DFT results

* NbRuIrMo in Pmmm, on the lattice of NbRuIrCo: sX-LDA computed E_gap 0.00 eV
* Sc2In3AlN6 in C2/m: PBEsol compression modulus 197 GPa
* monoclinic VFe intermetallic in C2/c, #15: LDA magnetic moment 0.50 μ_B/atom; vs experimental value: VFe (CuZn type, Pm-3m): saturation moment per atom 0.49 μB (0 K, ordered state)
* orthorhombic TaWTi intermetallic in Amm2, #38: HSE06 computed E_gap 0.00 eV
* monoclinic barium diazenide in C2/c, #15: HSE06 computed E_gap 0.00 eV
* tetragonal magnesium mercury selenide (MgHg₄Se₅) in I-4, #82: PBEsol compression modulus 50 GPa
* tetragonal LaW₂Si₂C in P4/mmm, #123: HSE06 D(E) averaged from about 0.2 eV below to about 0.2 eV above EF 0.289 states/eV per atom, shear modulus (VRH average) 129.1 GPa, Young's modulus E in the Hill approximation 317.3 GPa, C11 461.2 GPa, C12 90.69 GPa, C13 88.53 GPa
* Ge3Si11 in R3m, +0.8% uniaxial strain along [1-100]: HSE06 average volume per atom 20.7 A^3/atom
* rhombohedral vanadium(IV) selenide in R-3m, #166, at the lattice parameters of TaSe₂: PBEsol+DMFT long-time d-shell moment in the paramagnet (maximum over sites) 0.801 Bohr magnetons, maximum short-time (τ = 0) d-shell moment 1.970 Bohr magnetons, mass enhancement m*/m 1.800
* orthorhombic RbKIn₂PbSn in Imm2, #44: MS-PBEl enthalpy of mixing ΔH_mix from the P4mm end members Rb₂In₂PbSn and K₂In₂PbSn 1.267 meV/atom
* anticotunnite dilithium oxide: HSE06 longest O bond length in the first coordination shell 2.063 angstrom
* ReO3-type calcium zirconium hexafluoride, (001) biaxial strain, ε = +1.6%: AM05 computed E_gap 6.85 eV
* tetragonal Sr₄TeSe₃ in P4/mmm, #123: PBEsol (remark: doubtful) effective mass of electrons 0.34 mₑ
* chalcopyrite zinc tin nitride in I-42d, #122, (001) biaxial strain, ε = -1%: PET-MAD-S 1.6 (machine-learned potential) energy relative to the unstrained structure 1.400 meV/atom, average in-plane stress (σxx + σyy)/2 (tensile > 0) -1.686 GPa
* CsBaCO3F in P-6m2: PBEsol average volume per atom 19.3 A^3/atom
* L12 titanium trialuminide: PET-MAD-S 1.6 (machine-learned potential) average volume per atom 15.5 A^3/atom
* trigonal sodium platinum oxide (Na₂PtO₂) in P-3m1, #164: r2SCAN average volume per atom 16.4 A^3/atom; vs experimental value: Na2PtO2 (Immm): volume 13.71 Å³/atom (diffraction)
* TaNb3AsBi3 in Pmm2, +2.4% uniaxial strain along [010]: r2SCAN computed E_gap 0.00 eV
* WZ indium monophosphide: PET-OMAD-S (machine-learned potential) shear modulus (VRH average) 29.91 GPa, Young's modulus E in the Hill approximation 77.56 GPa, total energy per atom referenced to the zinc-blende (B3) structure 3.19 meV/atom, ν_VRH 0.297, calculated Vickers hardness (empirical relation) 4.516 GPa, speed of sound (longitudinal, polycrystalline) 4.662 km s⁻¹; vs experimental value: InP (F-43m): shear modulus 34 GPa, Young's modulus 89 GPa, Poisson's ratio 0.292 (isotropic average of measured elastic constants), longitudinal speed of sound 5.16 km/s; InP (zincblende, F-43m): Knoop hardness 401 kgf/mm²
* tetragonal Cd₄S₂SeTe in P4mm, #99: LAK D(E) averaged from about 0.2 eV below to about 0.2 eV above EF 0.086 states/eV per atom
* monoclinic YPb₂ intermetallic in P2₁/m, #11: r2SCAN (remark: doubtful) D(E) averaged from about 0.4 eV below to about 0.4 eV above EF 0.518 states/eV per atom
* AcCuOTe in P4/nmm: LDA+U average volume per atom 20.5 A^3/atom
* orthorhombic barium lead lutetium oxide (BaPbLu₄O₈) in Amm2, #38, (001) biaxial strain, ε = +3%: HSE06 computed Eg (direct) 4.159 eV
* rhombohedral Mg₄ZnS₄Se in R3m, #160: r2SCAN computed E_gap 2.83 eV
* ZnWO4 in P2/c: GW (G0W0@HSE06) computed E_gap 4.93 eV
* monoclinic Sr₂Pt₂Si₃Ge₃ in C2, #5: SevenNet-l3i5 (machine-learned potential) compression modulus 86 GPa
* K2AsBr5 in C2: optB88-vdW (remark: doubtful: it includes the strain energy of another functional's geometry) ΔEf -1.34 eV/atom
* SiSn in P63mc, -0.5% biaxial strain in the (0001) plane: PBEsol (remark: without LO-TO splitting) ω_max(Γ) 349 cm^-1
* rhombohedral barium nickel oxide (Ba₃NiO₄) in R-3c, #167, uniaxial ε_[11-20] = +2.4%, ε⊥ = 0: r2SCAN+rVV10 maximum site-projected spin moment 1.381 Bohr magnetons
* cubic Ti₂PdAu intermetallic in Fm-3m, #225, at the lattice parameters of Sc₂PdAu: PBEsol magnetic moment 0.34 μ_B/atom
* monoclinic BaLiBSe₃ in C2/m, #12, P = 6 GPa: HSE06 lowest Γ-point phonon frequency excluding acoustic modes (imaginary reported as negative) 14.77 cm^-1
* orthorhombic GaSb₄P₂As₃ in Imm2, #44: vdW-DF-cx computed E_gap 0.00 eV